Within DFT (r2SCAN), tetragonal lanthanum manganese silicide (LaMnSi) (space group P4/nmm) (lattice fixed to that of LaMnGe) (remark: doubtful: it relaxed to a cell whose proportions differ from the given one's by over 8%) is found to have a DOS within ~0.2 eV of EF of 0.485 states/eV per atom, a DOS spin polarization near EF of -49.53 % and a maximum site-projected spin moment of 3.949 μB. In experiments on unstrained LaMnSi (P4/nmm), the ordered moment is 3.27 μB (powder, for Mn, 1.4 K, neutron diffraction). tetragonal zirconium aluminum carbide (ZrAlC) (space group P4/nmm) was studied in hybrid DFT (HSE06), where its DOS within ~0.2 eV of EF equals 0.279 states/eV per atom. monoclinic indium aluminum arsenide (In₂AlAs₃) (space group Cm) was studied in DFT (LDA), where its DOS within ~0.2 eV of EF equals 0.394 states/eV per atom. Within DFT (r2SCAN), AgIr2CuAl4 (space group P4mm) is found to have a DOS within ~0.2 eV of EF of 0.245 states/eV per atom. Within PBEsol+SOC, Co5Pd (space group P-3m1) (at 15 GPa) is found to have a DOS within ~0.2 eV of EF of 1.072 states/eV per atom, a maximum site-projected spin moment of 1.691 μB and a maximum absolute local orbital moment of 0.080 μB. Within DFT-PBEsol, LaCu2Al (space group P63/mmc) is found to have a DOS within ~0.2 eV of EF of 0.869 states/eV per atom, a G_Hill of 23.46 GPa, a modulus of elasticity (Hill average) of 63.98 GPa, a c11 of 152.8 GPa, a c12 of 59.71 GPa and a c13 of 55.43 GPa. Within DFT-PBEsol, tetragonal Mg-Au-Ag compound Mg₆AuAg (space group I4/mmm) is found to have a DOS within ~0.2 eV of EF of 0.317 states/eV per atom, a G_Hill of 21.88 GPa, a modulus of elasticity (Hill average) of 57.28 GPa, a c11 of 110.3 GPa, a c12 of 12.48 GPa and a c13 of 45.27 GPa. hexagonal MoN (molybdenum mononitride) (space group P6₃/mmc) was studied in HISS, where its DOS within ~0.2 eV of EF equals 0.245 states/eV per atom. Within DFT (r2SCAN), orthorhombic hafnium tantalum nitride (Hf₂TaN) (space group Cmmm) (lattice fixed to that of Hf₂ZrN) is found to have a DOS within ~0.2 eV of EF of 0.451 states/eV per atom, a Drude plasma energy ħω_p averaged over directions of 3.703 eV and a direction-averaged resistivity scaling figure of merit (ρ0λ) of 17.45 10⁻¹⁶ Ω m². Within HSE06+D3(BJ), monoclinic VSCl (space group C2/m) (remark: doubtful: the run may have ended in a false, metastable or unconverged electronic or spin state) is found to have a DOS within ~0.2 eV of EF of 0.114 states/eV per atom, a DOS spin polarization near EF of -4.64 % and a maximum site-projected spin moment of 0.579 μB. cubic Ni-Li compound NiLi (space group Pm3̄m) was studied in DFT (r2SCAN), where its DOS within ~0.2 eV of EF equals 0.631 states/eV per atom and its average electron speed at the Fermi level equals 5.028 10⁵ m/s. tetragonal V-Ru-Zn compound VRu₂Zn (space group P4/mmm) (12 GPa) was studied in hybrid DFT (HSE06), where its DOS within ~0.2 eV of EF equals 0.433 states/eV per atom and its average electron speed at the Fermi level equals 4.930 10⁵ m/s.